{"compound": "NaFe2O2N", "space_group": "P21", "method": "DFT-HSE06", "calculated lowest direct bandgap [eV]": 3.23, "ρ_calc [g/cc]": 3.87}
{"compound": "Mg5(OH)10·18H2O", "space_group": "P1", "method": "r2SCAN+rVV10", "calculated lowest direct bandgap [eV]": 4.67}
{"compound": "Li₂HgHfF₈", "space_group": "I4̄", "method": "DFT-HSE06", "calculated lowest direct bandgap [eV]": 6.30}
{"compound": "SmZrF₇", "space_group": "P2₁", "method": "PBE0", "remark": "4f levels left out", "calculated lowest direct bandgap [eV]": 9.24}
{"compound": "Cs₂CuCl₄ (caesium tetrachlorocuprate)", "space_group": "Pnma", "method": "r2SCAN+rVV10", "calculated lowest direct bandgap [eV]": 0.90}
{"compound": "Zn3MnO4", "space_group": "P3m1", "method": "HSE06+D3", "calculated lowest direct bandgap [eV]": 1.63, "ρ_calc [g/cc]": 5.47}
{"compound": "LiCuGa₂O₄", "space_group": "Pc", "method": "r2SCANh", "calculated lowest direct bandgap [eV]": 1.17, "ρ_calc [g/cc]": 5.08, "E_hull (compound itself excluded from the hull) [meV atom⁻¹]": 87}
{"compound": "K₂PdAs₂", "space_group": "Cmcm", "method": "DFT-r2SCAN", "calculated lowest direct bandgap [eV]": 0.97}
{"compound": "KAg₃S₂", "space_group": "C2/m", "method": "DFT-HSE06", "calculated lowest direct bandgap [eV]": 1.22}
{"compound": "CsKTeI4", "space_group": "P-1", "method": "DFT-r2SCAN", "calculated lowest direct bandgap [eV]": 1.72}
{"compound": "Tl₂ThF₆", "space_group": "P6̄2m", "method": "DFT-HSE06", "calculated lowest direct bandgap [eV]": 4.84, "ρ_calc [g/cc]": 7.74, "E_hull (compound itself excluded from the hull) [meV atom⁻¹]": -4}
{"compound": "Ca₃Lu₄O₉", "space_group": "C2/m", "method": "DFT-r2SCAN", "calculated lowest direct bandgap [eV]": 3.78}
{"compound": "cubic CsMnF3", "space_group": "Pm-3m", "method": "r2SCAN+U+rVV10", "calculated lowest direct bandgap [eV]": 5.08}
{"compound": "Ga2Te5", "space_group": "I4/m", "method": "DFT-HSE06", "calculated lowest direct bandgap [eV]": 1.70, "lab value": "Ga2Te5 (I4/m): smallest direct gap = 1.36 eV (film, optical absorption corrected for scattering)"}
{"compound": "MnPdF6", "space_group": "R-3", "method": "DFT-r2SCAN", "calculated lowest direct bandgap [eV]": 1.88}
{"compound": "WO₃ (tungstia)", "space_group": "R3c", "method": "DFT-HSE06", "calculated lowest direct bandgap [eV]": 3.64, "lab value": "WO3 (P21/c): smallest direct gap = 3.5 eV (direct optical gap, photoelectrochemical)"}
{"compound": "KFeWO5", "space_group": "P321", "method": "r2SCAN+U", "calculated lowest direct bandgap [eV]": 2.49}
{"compound": "Ba2BeF6", "space_group": "I4/mmm", "method": "r2SCAN0", "calculated lowest direct bandgap [eV]": 10.78, "ρ_calc [g/cc]": 5.40}
{"compound": "Ba₂CdH₆", "space_group": "I4/mmm", "method": "DFT-HSE06", "calculated lowest direct bandgap [eV]": 3.39, "ρ_calc [g/cc]": 4.87, "E_hull (compound itself excluded from the hull) [meV atom⁻¹]": 15}
{"compound": "Sr₂PI", "space_group": "R3̄m", "method": "HSEsol", "calculated lowest direct bandgap [eV]": 2.32, "calculated SOC-corrected band gap [eV]": 2.17, "ρ_calc [g/cc]": 4.11, "E_hull (compound itself excluded from the hull) [meV atom⁻¹]": -71}
{"compound": "ordered In₀.₅Al₀.₅F₂", "space_group": "P4/mbm", "method": "DFT-HSE06", "calculated lowest direct bandgap [eV]": 4.00}
{"compound": "NaAlTe₂", "space_group": "Pna2₁", "method": "DFT-HSE06", "calculated lowest direct bandgap [eV]": 3.21, "ρ_calc [g/cc]": 3.66}
{"compound": "Be₂PI", "space_group": "Pmmn", "method": "DFT-HSE06", "calculated lowest direct bandgap [eV]": 1.65}
{"compound": "LiMg2GaSe4", "space_group": "I-4", "method": "DFT-HSE06", "calculated lowest direct bandgap [eV]": 3.11, "ρ_calc [g/cc]": 3.69, "E_hull (compound itself excluded from the hull) [meV atom⁻¹]": 15}